DFT results

| Crystal | Symmetry | Case | expt. | Method | Theoretical electronic band gap [eV] |
|---|---|---|---|---|---|
| wurtzite AlN | - | - | band gap = 6.2 eV (adamantine, 300 K) | HSE06@PBE | 5.52 |
| NaNCS | #160 | - | - | GW (G0W0 from PBE) | 6.48 |
| zincblende CdTe | - | +3% biaxial strain in the (001) plane, other dimensions held | unstrained CdTe (cubic, F-43m): band gap = 1.44 eV (direct) | revPBE+D3(BJ) | 0.57 |
| rocksalt BaSe | - | - | band gap = 3.7 eV | GGA-PBE | 2.02 |
| InCu2Ni | #216 | on the lattice of NiCu2Al | - | GGA-PBE | 0.00 |
| C15 Mo2Hf | - | - | Mo2Hf (hP24 (Ni2Mn type), P63/mmc): band gap = 0 eV (a metal, no gap) | PW91 | 0.00 |
| TaKSe3 | #221 | - | - | HSE | 0.00 |
| β-CsCl | - | - | CsCl (Pm-3m): band gap = 8.2 eV | GW (G0W0 from PBE) | 7.59 |
| cubic diamond (C) | - | -2% biaxial strain in the (001) plane | C (diamond, Fd-3m): band gap = 5.47 eV (undoped) | GFN1-xTB (tight binding) | 5.81 |
| Be2MgN2 | #164 | +1% uniaxial strain along [0001], other dimensions held | - | TPSS | 4.02 |
| Al2GaN3 | #139 | +1% uniaxial strain along [100] | Al2GaN3 (alloy, P63mc): band gap = 4.87 eV (film, optical transmittance and reflectance) | GGA-PBEsol | 2.51 |
| InAlCdSe4 | #82 | - | - | GGA-PBEsol | 1.40 |
| rutile SnO2 | P42/mnm | -2% biaxial strain in the (001) plane | unstrained SnO2 (tetragonal, P42/mnm): band gap = 3.54 eV (300 K) | PBE0 | 3.70 |
| hunchunite (PbAu2) | - | - | band gap = 0 eV (a metal, no gap) | rSCAN | 0.00 |
| CdZnS2 | R3m | - | - | GGA-PBE | 1.27 |
| rocksalt BaTe | - | - | - | GW (G0W0 from PBE) | 2.51 |
| RbO3Br | #160 | -1% biaxial strain in the (0001) plane | - | HSE06@PBE | 5.20 |
| CdMgSe2 | #160 | on the lattice of MgZnSe2 | - | GGA-PBEsol | 1.52 |
| Ag3Ta | #221 | - | - | GGA-PBE | 0.00 |
| rhombohedral perovskite NbKO3 | - | - | - | HSE06@PBE | 4.00 |
| WN | #194 | on the lattice of NbN | - | SCAN | 0.00 |
| MgCu2-type Zn2Zr | - | -1% uniaxial strain along [001] | unstrained Zn2Zr (Fd-3m): band gap = 0 eV (a metal, no gap) | r²SCAN | 0.00 |
| scheelite-type MoCaO4 | - | - | band gap = 4.5 eV (tetragonal scheelite, single crystal, optical absorption) | HSE06@PBE | 5.22 |
| B2NP | #115 | -1% biaxial strain in the (001) plane | - | PBE0@PBE | 2.71 |